Simulation summary

HfO₂ (Pnma, #62) by PBEsol -> computed Eg (direct) 4.601 eV [experimental value: HfO2 (phase not stated): smallest direct gap = 5.9 eV]
AgCGa (F-43m, #216) by PBEsol (remark: doubtful) -> lowest q = 0 optical phonon frequency ν_opt (minus sign if imaginary) -95.63 cm⁻¹
In₂N₇Sc₅ (Immm, #71), under uniaxial strain of -2.4% in the [100] direction by PBEsol -> computed energy band gap 0.7 eV
CSi3 (R-3m) by MACE-MPA-0 (machine-learned potential) -> stiffness matrix element C44 21.93 GPa, Voigt-Reuss-Hill Poisson ratio ν_VRH 0.328, estimated Vickers hardness (empirical correlation) 5.182 GPa
antifluorite K2Se (Fm-3m) by LDA -> lowest q = 0 optical phonon frequency ν_opt (minus sign if imaginary) 127.5 cm⁻¹, average electronic part of the relative permittivity 3.432
CoNi3Si8 (P4/mmm), -1% biaxial strain in the (001) plane by PET-OMAD-S (machine-learned potential) -> elastic strain energy 1.856 meV atom⁻¹, average in-plane stress (tensile positive) -2.304 GPa
cubic O₆Pb₂ScTa (Fm-3m, #225) by r2SCAN -> volume 14 Å^3/atom
Fe₂Nb₉Os₄ (Cmm2, #35) by PBE -> maximum atom-resolved spin moment 1.210 μ_B
Al₂GaIn₂P₅ (Imm2, #44) by LDA (remark: doubtful) -> effective mass of electrons 0.37 m_e
AlCMn₃ (Pm-3m, #221) by revPBE -> volume 11 Å^3/atom
In4TeSeS2 (P3m1) by SevenNet-l3i5+D3(BJ) (machine-learned potential) -> lowest q = 0 optical phonon frequency ν_opt (minus sign if imaginary) 16.16 cm⁻¹
GaAlSb2 (Cm) by PBE -> E_form -0.2 eV per atom
AuCuO₈Re₂ (I-4, #82) by revPBE -> computed Eg (direct) 0.779 eV
AlGa₂P₃ (P3m1, #156), under uniaxial strain of -2.4% in the [1-100] direction by GFN1-xTB (tight binding) -> elastic strain energy 3.990 meV atom⁻¹, longitudinal stress in uniaxial tension (+) or compression (−) -2.427 GPa
Nb₂O₁₀TaV (Pm, #6) by HSE06 -> computed Eg (direct) 3.324 eV
Ga₄S₂SeTe (P3m1, #156), (0001)-plane biaxial strain: -3.6% by PBE+D3(BJ) (remark: without LO-TO splitting) -> highest Γ-point phonon frequency 354 cm⁻¹
L12 SnNi3 (Pm-3m) by LDA (remark: doubtful) -> DOS within ~0.2 eV of EF 0.458 states/eV per atom
Ga₂Ge₂O₅ (P-3m1, #164) by GW (G0W0@PBE) -> computed energy band gap 1.1 eV
β′-RuTa by PBE -> lowest q = 0 optical phonon frequency ν_opt (minus sign if imaginary) 139.4 cm⁻¹
Al₂CoRh (P4/mmm, #123) by optB86b-vdW -> DOS within ~0.2 eV of EF 0.363 states/eV per atom, avg. Fermi velocity vF 3.546 10⁵ m/s, DOS spin polarization near EF 23.44 %, maximum atom-resolved spin moment 0.258 μ_B
4H-CdTe by PET-MAD-S 1.6 (machine-learned potential) -> volume 35 Å^3/atom [experimental value: CdTe (F-43m): volume = 34.01 Å³/atom (diffraction)]
FNTa (P3m1, #156) by PBE+rVV10L -> DOS within ~0.2 eV of EF 0.834 states/eV per atom, avg. Fermi velocity vF 2.225 10⁵ m/s
Cd₅PbSeTe₅ (P3m1, #156) by PBE -> E_form -0.4 eV per atom
Al₂C₄Hf₃Nb₃ (P-3m1, #164), under uniaxial strain of +1.5% in the [0001] direction by PBE -> a-axis lattice constant 3.204 Å, lattice parameter c 19.67 Å, density ρ 8.701 g/cm3, mean nearest-neighbour distance 2.343 Å, shortest Nb–X distance (X in the first shell) 2.189 Å, distance from Nb to its farthest first-shell neighbor 2.275 Å